Calculated properties

ZrSn2Se4Te2 (space group P3m1) was studied in r2SCAN+D3(BJ), where its heat of formation equals -0.67 eV per atom.

MoAl (space group P63/mmc) was studied in r2SCAN meta-GGA, where its volume per atom equals 15.4 Å³/atom.

Within r2SCAN meta-GGA, IrGaS (space group Pmn21) is found to have a lowest zone-center optical phonon frequency (negative if imaginary) of 96.57 1/cm, a directionally averaged lattice thermal conductivity κL at 300 K of 17.55 W/m-K and a directionally averaged lattice thermal conductivity at 300 K without isotope scattering of 18.32 W/m-K.

Within PET-MAD-S 1.6 (machine-learned potential), LiMg3La2Pd4 (space group C222) is found to have a bulk modulus B0 of 69 GPa.

SrCuIn2Sn (space group I4mm) (constrained to the SrAgIn2Sn lattice) was studied in r2SCAN meta-GGA, where its theoretical energy band gap equals 0.00 eV.

ZnGaNO (space group Pmc21) was studied in r2SCAN meta-GGA, where its crystallographic density Dx equals 5.849 g/cm3, its avg. NN distance rNN equals 1.922 Å, its lattice parameter along the a axis equals 3.209 Å, its lattice parameter b equals 5.606 Å, its lattice parameter c equals 5.212 Å and its average distance from the Ga site to its 4 nearest neighbors equals 1.912 Å.

Within SG4, AuZn (space group P4/nmm) (on the lattice of AuAl) is found to have a near-Fermi-level density of states (DOS, window half-width ≈ 0.4 eV) of 0.327 states/eV per atom.

FeSi-type RuSi (space group P213) (+1.5% biaxial strain in the (001) plane) was studied in HSE06 hybrid DFT, where its crystallographic density Dx equals 8.222 g/cm3, its avg. NN distance rNN equals 2.370 Å, its distance from ruthenium to the closest atom in its first coordination shell equals 2.370 Å, its maximum first-shell bond length around ruthenium equals 2.894 Å and its εzz (z normal to the (001) plane) equals -1.456 %. Experimentally, unstrained RuSi (cubic, T^4, P213) has a density of 8.3 g/cm³.

Ti2CoN (space group Cmcm) was studied in r2SCAN meta-GGA, where its heat of formation equals -1.01 eV per atom.

PdIn4Sb (space group C2/m) was studied in TM, where its near-Fermi-level density of states (DOS, window half-width ≈ 0.2 eV) equals 0.430 states/eV per atom.

Au3InAl2 (space group P4/mmm) was studied in r2SCAN meta-GGA, where its near-Fermi-level density of states (DOS, window half-width ≈ 0.2 eV) equals 0.334 states/eV per atom, its intraband plasma frequency ωp (isotropic average) equals 8.338 eV, its intraband plasma frequency ωp (E ∥ ab) equals 8.572 eV, its c-axis Drude plasma frequency equals 7.849 eV, its direction-averaged ρλ equals 9.031 10⁻¹⁶ Ω m² and its bulk resistivity × MFP, basal plane equals 8.544 10⁻¹⁶ Ω m².

LiLuC2O6 (space group R-3) (+2.4% uniaxial strain along [0001], other dimensions held) was studied in r2SCAN+D4 (remark: without LO-TO splitting), where its highest phonon wavenumber at q = 0 (without LO–TO splitting) equals 1444 1/cm.

SbVO4 (space group I41/amd) was studied in r2SCAN meta-GGA, where its heat of formation equals -1.98 eV per atom.

ScZrN (space group P-6m2) was studied in r2SCAN+SOC, where its volume per atom equals 15.9 Å³/atom.

Within PET-OMat-S (machine-learned potential), AgZn2GaS4 (space group I-42m) is found to have a lowest zone-center optical phonon frequency (negative if imaginary) of 54.45 1/cm, a directionally averaged lattice thermal conductivity κL at 300 K of 4.409 W/m-K, a lattice thermal conductivity perpendicular to the c axis at 300 K of 4.497 W/m-K, a c-axis lattice thermal conductivity at 300 K of 4.234 W/m-K and a directionally averaged lattice thermal conductivity at 300 K without isotope scattering of 4.459 W/m-K.

Within DFT-LDA, ScNi3Al4 (space group Im-3m) is found to have a near-Fermi-level density of states (DOS, window half-width ≈ 0.4 eV) of 0.797 states/eV per atom and a maximum phonon frequency at Γ (simulation cell) of 479.8 1/cm.

Within HSE06 hybrid DFT, LaRhGe3 (space group I4mm) (remark: without LO-TO splitting) is found to have a highest phonon wavenumber at q = 0 (without LO–TO splitting) of 263 1/cm. In experiments on LaRhGe3 (I4mm), the highest zone-centre phonon is 267.1 cm⁻¹ (body-centred tetragonal, non-centrosymmetric, single crystal, 10 K, Raman scattering).

ordered Mg0.4Cd0.4Hg0.2Te (space group R3m) ((0001)-plane biaxial strain: -2.4%) was studied in HSEsol+SOC, where its volume per atom equals 32.6 Å³/atom.

ordered Cd0.5Hg0.25Mg0.25Te (space group Pmm2) was studied in MS-B86bl, where its heat of formation equals -0.51 eV per atom.

CdSnF6 (space group Fm-3m) was studied in r2SCAN meta-GGA, where its crystallographic density Dx equals 3.924 g/cm3, its avg. NN distance rNN equals 1.999 Å, its lattice parameter along the a axis equals 8.360 Å and its average distance from the Cd site to its 6 nearest neighbors equals 2.212 Å.

PdIn2 (space group I4/mcm) was studied in r2SCAN meta-GGA, where its volume per atom equals 20.5 Å³/atom.

Within r2SCAN+D3(BJ)-ATM, Sc2S3 (space group C2/m) (-2.25% uniaxial strain along [010], other dimensions held) is found to have a mean electronic dielectric constant ε∞ of 7.277 and a direction-averaged n(0) of 2.698.

TiAuIn2 (space group P4/mmm) (uniaxial strain ∥ [001]: -2.4%) was studied in HSE06 hybrid DFT, where its volume per atom equals 19.0 Å³/atom.

CaLuTeSe (space group R3m) was studied in TPSS, where its near-Fermi-level density of states (DOS, window half-width ≈ 0.2 eV) equals 0.380 states/eV per atom and its average Fermi velocity equals 5.925 10⁵ m/s.